Formula, Space group, lab value, Functional, Remark, Result
orthorhombic PdSe₂, #61, "a = 5.741, b = 5.866, c = 7.691 Å (powder, on the paper's own axes)", LAK, -, a-axis lattice constant 5.858 Å; b-axis lattice constant 5.993 Å; length of lattice vector c 8.622 Å
cubic TaC, -, a = 4.456 Å, LAK, -, a-axis lattice constant 4.484 Å
CaZn₂P₂, #164, "a = 4.038, c = 6.836 Å (CaAl2Si2 type, X-ray diffraction)", GGA-PBE, -, a-axis lattice constant 4.042 Å; length of lattice vector c 6.838 Å
zincblende CuCl, -, a = 5.416 Å (nantokite), RPBE, -, a-axis lattice constant 5.542 Å
demicheleite-(I) (BiSI), #62, "a = 8.513, b = 4.176, c = 10.262 Å (powder X-ray diffraction, on the paper's own axes)", AM05, it relaxed far from the starting structure, a-axis lattice constant 8.640 Å; b-axis lattice constant 4.128 Å; length of lattice vector c 11.202 Å
η-carbide-type Ti₄Ni₂O, -, a = 11.3 Å (E9_3), r²SCAN, -, a-axis lattice constant 11.285 Å
yellow-phase CsSnI₃, -, "a = 10.35, b = 4.763, c = 17.684 Å (300 K, diffraction, on the paper's own axes)", optB88-vdW, -, a-axis lattice constant 10.451 Å; b-axis lattice constant 4.753 Å; length of lattice vector c 17.731 Å
NaCaB₅O₆(OH)₆·5H₂O, #2, -, r2SCAN+D4, -, a-axis lattice constant 6.579 Å; b-axis lattice constant 8.694 Å; length of lattice vector c 12.698 Å; interaxial angle alpha 105.32 deg; beta 90.40 deg; lattice angle γ 108.64 deg
inverse Heusler Fe₂CoSi, -, "a = 5.64 Å (polycrystal, 295 K, powder X-ray diffraction)", rVV10, -, a-axis lattice constant 5.625 Å
vacancy-ordered double perovskite Rb₂SnBr₆, -, a = 10.678 Å (powder X-ray diffraction), vdW-DF-cx, -, a-axis lattice constant 10.644 Å
D022 TaPd₃, -, "a = 3.88, c = 7.978 Å (diffraction)", vdW-DF-cx, -, a-axis lattice constant 3.881 Å; length of lattice vector c 7.965 Å
Gd₅Si₃, #193, "a = 8.51, c = 6.39 Å (Mn5Si3 type)", r2SCAN0, -, a-axis lattice constant 8.625 Å; length of lattice vector c 6.388 Å